Calculated properties

ordered AgGaSe0.5S0.5Te (space group C2)
functional: DFT-r2SCAN
V/N: 26.6 Å^3/atom

GaZnCoCu (space group F-43m)
functional: DFT-PBEsol
remark: without LO-TO splitting
highest Γ-point phonon frequency: 225 cm⁻¹

Ir2ZrCa (space group P4/mmm), (001) biaxial strain, ε = -3%
functional: DFT-r2SCAN
out-of-plane strain ε_⊥ for the (001) orientation: 2.822 %

ordered Sc2Hf0.5Ti0.5In3 (space group I4/mmm), biaxially strained by +2.25% in the (001) plane, cell otherwise fixed
functional: DFT-r2SCAN
spin polarization ratio near the Fermi energy: 18.91 %
largest atomic spin magnetic moment: 1.008 μ_B

cubic ZnS, (110) biaxial strain, ε = +1.6%
functional: SCAN
computed electronic band gap: 2.46 eV
experiment: unstrained ZnS (sphalerite, F-43m): band gap = 3.6 eV (at Γ)

ZnSe
functional: SOGGA
V/N: 22.2 Å^3/atom
experiment: volume = 22.76 Å³/atom (diffraction)

ordered Ba2Si0.5Ge0.5S2Se2 (space group Pm), +1.5% axial strain along [010] at fixed cross-section
functional: DFT-r2SCAN
avg. NN distance r_NN: 2.511 Å
shortest Ba–X distance (X in the first shell): 3.206 Å
distance from Ba to its farthest first-shell neighbor: 4.170 Å

Mg4Ag3RbSb4 (space group I4mm)
functional: HISS
electronic density of states near the Fermi level (within about 0.4 eV): 0.151 states/eV per atom